DFT results

CuV2O6 (P-1, no. 2) was studied in r²SCAN+U, where its ΔEf equals -2.00 eV/atom.

Within VASP (PBEsol with hybrid band edges), zinc-doped GaSb containing 45 mol% GaAs, with a dopant concentration of 10^17.8 cm⁻³, after growth in 10^−1 bar of hydrogen at 450 °C and anion share 0.5 followed by annealing at 450 °C is found to have a log10 p (cm^-3) of 17.75 and a dopant supersaturation of -0.553 eV.

LiMg8ScO10 (Cmmm, no. 65) was studied in DFT (r2SCAN), where its ρ_calc equals 3.59 g/cm³ and its E_coh per atom equals 5.40 eV/atom.

Within DFT (LDA), Ba3Cd2Zn4O9 (C2/m) is found to have a hydrogenic donor binding energy of 4.07 meV, a hydrogenic donor radius of 50.2 Å and an effective static dielectric constant seen by a point charge of 36.2.

In the lab, Na2BaMg(PO4)2 (P-3) shows a volume of 12.17 Å³/atom (diffraction). Within DFT (r2SCAN), Na2BaMg(PO4)2 (P-3, no. 147) is found to have a volume per atom of 12.1 Å3/atom.

Within VASP (PBEsol with hybrid band edges), Ga-doped Si (10^20.3 cm⁻³) grown at 550 °C (remark: in holes, at the solubility limit) is found to have a doping limit in cm⁻³ (log10) of 18.18.

Hg in 900 nm of Ga20In16N36, doped to 1e17 cm⁻³ was studied in drift-diffusion with HSE06 capture coefficients and PBE+U band edges corrected to HSE06, where its open-circuit voltage equals 1.43 V.

Within our DFT code (r²SCAN), WS2-based alloy (MoS2 fraction: 20%, dopant: Nb, doping level: 10^20.6/cm³, growth temp.: 1000 °C, anion share: 0.3) (remark: an upper limit) is found to have a log10 of the compensating charge concentration in cm⁻³ of 12.

Ba3PN (P21/c, no. 14) was studied in r²SCAN+rVV10, where its ΔEf equals -0.99 eV/atom.

D022 VNi3 (I4/mmm) was studied in DFT-PBE, where its ρ_calc equals 8.39 g/cm³, its energy above the convex hull of competing phases equals -48 meV atom⁻¹, its E_coh per atom equals 5.16 eV/atom and its electronic density of states at the Fermi level N(EF) equals 0.63 per eV per atom.

RbLiWO4 (I-4, no. 82) was studied in DFT (r2SCAN), where its ρ_calc equals 4.31 g/cm³, its energy above the convex hull of competing phases equals -12 meV atom⁻¹ and its E_coh per atom equals 5.48 eV/atom.

The (101) surface of CaNiGe (Pnma) (no spin) was studied in DFT (r2SCAN), where its E_surf equals 0.81 J/m2.

SnO grown in a hydrogen ambient (10^−2.5 bar, 295 °C, anion share 1) with Na at a doping level of 10^18.85 cm⁻³ and given a post-growth anneal at 275 °C was studied in our DFT code (r²SCAN) (remark: hydrogen from H2 or its compound with the anion, whichever gives it the lower chemical potential), where its log10 p (cm^-3) equals 19.38 and its dopant supersaturation equals -0.0363 eV.

Ta9P (P4/nmm, no. 129) was studied in r²SCAN+rVV10, where its ΔEf equals -0.17 eV/atom.

SrCuSb (P63/mmc, no. 194) was studied in hybrid DFT (HSE06), where its calculated band-gap energy equals 0.40 eV.

Within DFT (r2SCAN), Zr2InCBi (R3m, no. 160) is found to have a volume per atom of 20.8 Å3/atom.

Cu3I2Cl (P-3m1, no. 164) was studied in hybrid DFT (HSE06), where its calculated band-gap energy equals 2.36 eV.

Within DFT (r2SCAN), the (01-12) face of delafossite AgLuO2 is found to have an E_surf of 0.84 J/m2.

Within DFT (r2SCAN), Li15Mg2Ga15O32 (R-3m, no. 166) is found to have a magnetic moment per atom of 0.00 Bohr magnetons per atom.

Within DFT (r2SCAN), Si2(CN2)N2 (Aea2) is found to have a ρ_calc of 2.24 g/cm³, an energy above the convex hull of competing phases of 84 meV atom⁻¹ and an E_coh per atom of 5.92 eV/atom.

Interstitial H in Li3Mg2BiTe2 (I-4m2) was studied in the study of a defect (r²SCAN, against HSE06's band edges), where its ΔHf of the defect at EF = E_VBM + Eg/2 in its most favorable growth limit equals 1.14 eV and its formation energy of interstitial H⁺ with the Fermi level at the valence band maximum equals 1.09 eV.

As measured, SrSi (Cmcm) has a volume of 27.64 Å³/atom (diffraction). CrB-type SrSi (Cmcm) was studied in DFT (r2SCAN), where its volume per atom equals 27.7 Å3/atom.

BaLaI5 (P21/m, no. 11) was studied in r²SCAN+rVV10, where its ΔEf equals -1.85 eV/atom.

AcCBr (C2/m, no. 12) was studied in r²SCAN+rVV10, where its ΔEf equals -1.25 eV/atom.

BaAuSi (P-6m2, no. 187) was studied in DFT-PBE, where its magnetic moment per atom equals 0.00 Bohr magnetons per atom.

The (110) face of LaAlN2 (I-42d, no. 122) was studied in r²SCAN+rVV10, where its E_surf equals 1.36 J/m2.

Mg2AlTaO6 (R3, no. 146) was studied in DFT (r2SCAN), where its volume per atom equals 10.2 Å3/atom.

When K2ZrF6 (Cmcm) is measured, the volume is 14.46 Å³/atom (diffraction). K2ZrF6 (Pmn21) was studied in DFT (r2SCAN), where its volume per atom equals 16.5 Å3/atom.

AcPtInSn2 (Imm2, no. 44) was studied in DFT (r2SCAN), where its magnetic moment per atom equals 0.00 Bohr magnetons per atom.

Within VASP (PBEsol, Makov-Payne), threefold vacancy beside Sn and Sr in HfO2 at Δμ(O) = −3 eV is found to have a vertical excitation energy of the first trapped electron to the conduction band edge of 2.76 eV and a binding energy (BE) of 2.60 eV.

layered perovskite K2NiF4 was studied in hybrid DFT (HSE06), where its calculated smallest valence-to-conduction band separation at the same k-point equals 6.40 eV.

K2Ge2O3 (I213, no. 199) was studied in G0W0 with the Wannier-Mott model (from r²SCAN), where its lowest direct exciton energy (G0W0+BSE) equals 3.26 eV.